GGA-PBEsol predicts that V2InLuO8 in I-4m2 has an E_form of -2.53 eV per atom. LDA gives rhombohedral perovskite NbKO3 ((0001) in-plane biaxial strain of +1%) a calculated electronic band gap of 2.37 eV. GGA-PBEsol gives AgPt2Hf in I4/mmm a ρ × λ (directional average) of 14.77 10⁻¹⁶ Ω m², an in-plane ρλ product of 19.85 10⁻¹⁶ Ω m², a ρ × λ parallel to the c axis of 9.773 10⁻¹⁶ Ω m², a Poisson's ratio (Voigt–Reuss–Hill average) of 0.317, a longitudinal sound speed in the polycrystalline material of 4.389 km s⁻¹ and a shear sound speed (polycrystalline) of 2.274 km s⁻¹. SevenNet-0 (machine-learned potential) predicts that AlNbO4 in Pnc2 (+0.8% uniaxial strain along [100]) has a total energy per atom referenced to zero strain of 0.535 meV per atom and an applied uniaxial stress (σ > 0 for tension) of 2.044 GPa. MACE-MPA-0 (machine-learned potential) predicts that InMgZr2 in I4/mmm has a lowest optical phonon frequency at Γ (imaginary shown as negative) of 110.0 1/cm. GGA-PBEsol predicts that Zn3Sc4Si in R-3m has a ρ(300 K) of 40.6 μΩ·cm. r²SCAN gives ordered MgZn0.25Cd0.75Ga in P-43m a V/N of 21.3 Å^3/atom. r²SCAN predicts that SrAlF6 in Fm-3m (+1.2% biaxial strain in the (001) plane) has a lowest optical phonon frequency at Γ (imaginary shown as negative) of 40.66 1/cm. MACE-MPA-0 (machine-learned potential) gives SnAu2Ag2Sb in P4mm a lowest optical phonon frequency at Γ (imaginary shown as negative) of 37.29 1/cm. r²SCAN gives ordered In0.4Ga0.2Al0.4Sb in I-4m2 a lowest optical phonon frequency at Γ (imaginary shown as negative) of 38.85 1/cm, an orientation-averaged phonon thermal conductivity at 300 K of 13.69 W/mK, a κ_lat ⊥ c at 300 K of 16.17 W/mK and an average lattice thermal conductivity of the isotopically pure crystal at 300 K of 13.83 W/mK. GLLB-SC predicts that GaSc2N3 in I4/mmm (under 6 GPa) has a calculated electronic band gap of 1.86 eV. HSE06+BSE gives Al2GaN3 in Imm2 (+1.5% [001] uniaxial strain) a n(589 nm) with excitonic effects of 2.331. In the lab, Al2GaN3 (alloy, P63mc) shows a refractive index of 2.211 (film, along c, prism coupling at 632.8 nm). r²SCAN+D4 predicts that Cd2Zn3S2Se3 in Imm2 (+1% biaxial strain in the (001) plane) has a V/N of 23.5 Å^3/atom. PET-MAD-S 1.6 (machine-learned potential) predicts that Mg5ZnTe6 in P-31m (remark: without LO-TO splitting) has a highest-frequency Γ mode without LO–TO splitting of 288 1/cm. HSE12s gives Ag3Pt in Pm-3m a lowest optical phonon frequency at Γ (imaginary shown as negative) of 110.3 1/cm. LDA gives TiNbSe4 in P2/m (+2% biaxial strain in the (001) plane) a N(E) within ~0.2 eV of E_F of 0.522 states/eV per atom, a total energy per atom referenced to zero strain of 8.158 meV per atom and a mean in-plane normal stress in the tension-positive convention of 3.103 GPa. GGA-PBEsol predicts that LaAlSeS in Pm (remark: doubtful) has a static k value of 32.8. PET-OMat-S (machine-learned potential) predicts that TlNaS in P3m1 has a Voigt–Reuss–Hill shear modulus of 2.97 GPa, a Young's modulus (Voigt–Reuss–Hill average) of 7.97 GPa, an elastic stiffness constant C11 of 23.72 GPa, an elastic stiffness constant C12 of 6.69 GPa, an elastic stiffness constant C13 of 2.12 GPa and an elastic stiffness constant C33 of 12.38 GPa. PET-OMAD-S (machine-learned potential) predicts that V2TiTa3C6 in P3m1 (remark: without LO-TO splitting) has a highest-frequency Γ mode without LO–TO splitting of 709 1/cm. r²SCAN gives MnFePt2Ni4 in C222 a net magnetization of 1.32 μ_B/atom. LDA predicts that Cs2GeF2Cl4 in I4/mmm ((001) in-plane biaxial strain of +2%) has a V/N of 25.7 Å^3/atom. HSE06 predicts that Ba4TeSe3 in R-3m has a calculated electronic band gap of 2.47 eV. HSE06 predicts that CuRhTi in C2/c has a V/N of 13.8 Å^3/atom. SevenNet-0 (machine-learned potential) gives L12 ZnPt3 in Pm-3m a V/N of 15.3 Å^3/atom. In the lab, it shows a volume of 14.75 Å³/atom (diffraction).